First-principles data

| crystal | space group | system | theory | remark | calculated band gap [eV] | measured |
|---|---|---|---|---|---|---|
| ordered In0.5Ga1.5O3 | R3, no. 146 | - | PBE0@PBE | - | 4.51 | In0.5Ga1.5O3 (alloy): band gap = 4.55 eV (film) |
| TaMo3S7Te | Cm | -0.5% biaxial strain in the (100) plane | PBE+D3(BJ) | - | 0.00 | - |
| ordered Sn0.25Ge0.75Se | Pm, no. 6 | ε = +2% along [100], all other strain components zero | GW (G0W0@PBEsol) | - | 0.97 | - |
| aluminum gallium phosphide (Al2GaP3) | Cm, no. 8 | - | DFT-HSE06 | - | 2.30 | - |
| ordered W0.5Mo0.5Te2 | P-6m2, no. 187 | - | revPBE | - | 0.75 | - |
| high-temperature hexagonal cesium copper trichloride | - | 3 GPa | DFT-PBEsol | - | 0.00 | CsCuCl3 (perovskite): optical gap = 2.2 eV (film, direct, UV-Vis Tauc plot) |
| C15 Fe2Zr | - | -2.25% strain applied along the [110] axis | DFT-PBEsol | - | 0.00 | - |
| Al3Ga5Se6S2 | P3m1, no. 156 | biaxially strained by +2% in the (0001) plane, cell otherwise fixed | DFT (LDA) | - | 0.50 | - |
| Si2CGe | Pmn21 | +1.2% shear strain between [001] and [010] | DFT-PBEsol | - | 0.00 | - |
| cadmium metasilicate (CdSiO3) | C2/m, no. 12 | 6 GPa | AM05 | - | 1.70 | CdSiO3 (P21/c) at ambient pressure: band gap = 5.1 eV (powder, 10 K, synchrotron UV-VUV luminescence excitation edge) |
| LiSbO2 | P3m1, no. 156 | 4 GPa | DFT (LDA) | doubtful | 0.25 | - |
| niobium selenide (Nb2Se5) | Pbam, no. 55 | - | DFT-HSE06 | - | 0.49 | - |
| Fe2IrPd2Ni3 | Pmm2 | - | DFT-PBE | - | 0.00 | - |
| vacancy-ordered double perovskite PdCs2I6 | - | ε = +2% along [110], all other strain components zero | DFT-HSE06 | - | 0.53 | - |
| strontium aluminum hafnium oxide (SrAl2HfO6) | R32, no. 155 | - | HSE06@PBE | - | 5.65 | - |
| wurtzite ZnTe | P63mc | - | PBEsol+D3 | - | 1.46 | ZnTe (P63mc): band gap = 2.3 eV (nanostructure, micro-photoluminescence of single nanowires at room temperature) |
| 2H-tungsten diselenide | - | biaxial ε_∥ = +1%, (0001) plane | GW (G0W0@LDA) | doubtful | 1.00 | unstrained WSe2 (P63/mmc): band gap = 1.25 eV (an indirect gap, at an unstated temperature) |
| CuAu-I ordered GaInAs2 | P-4m2 | - | PBE+D3(BJ) | - | 0.00 | Ga0.5In0.5As (alloy, F-43m): band gap = 0.75 eV |
| ordered Zr0.25Hf0.75Si | Pm, no. 6 | 2 GPa | DFT-r2SCAN | - | 0.00 | - |
| ordered In0.5Ga0.5Sb | P3m1, no. 156 | biaxial ε_∥ = +1%, (0001) plane | DFT-HSE06 | doubtful: the step to a band edge, which was taken from another method's bands, may not hold here | 0.00 | unstrained In0.5Ga0.5Sb (alloy, F-43m): band gap = 0.34 eV |
| LiBeAs | P4/nmm | -2% uniaxial strain along [100] | PBE0@PBE | - | 2.16 | - |
| NbSSe | P-6m2 | P-6m2 order with 30% unlike pairs | GFN1-xTB (tight binding) | - | 0.00 | - |
| Ti3SiO8 | R-3, no. 148 | at the lattice parameters of Sn3SiO8 | DFT-HSE06 | - | 2.52 | - |
| mercury selenide (HgSe2) | Pa-3, no. 205 | - | SCAN | - | 0.00 | - |
| In4O4SeS | P-6m2, no. 187 | biaxial ε_∥ = +0.5%, (0001) plane | DFT-PBEsol | - | 0.00 | - |
| titanium molybdenum aluminum carbide (Ti2MoAlC2) | P63mc, no. 186 | biaxially strained by -3% in the (11-20) plane, cell otherwise fixed | DFT-PBE | - | 0.00 | - |
| Ag3AsSe3 | R3c | -3% biaxial strain in the (0001) plane | PBEsol+D3(BJ) | - | 0.52 | - |
| sodium zinc phosphide (NaZnP) | P63mc, no. 186 | - | PBE+D3(BJ) | - | 0.70 | - |
| TaInP2O | C2/m, no. 12 | 12 GPa | DFT-PBEsol | - | 0.00 | - |
| HfMoN2 | P-6m2 | +0.8% uniaxial strain along [1-100] | DFT (LDA) | - | 0.00 | - |
| Mo3IrPt2Si3 | P3m1 | - | DFT-PBE | - | 0.00 | - |
| intermetallic Ni2GaBi | Pmn21, no. 31 | -0.75% strain applied along the [001] axis | DFT-PBEsol | - | 0.00 | - |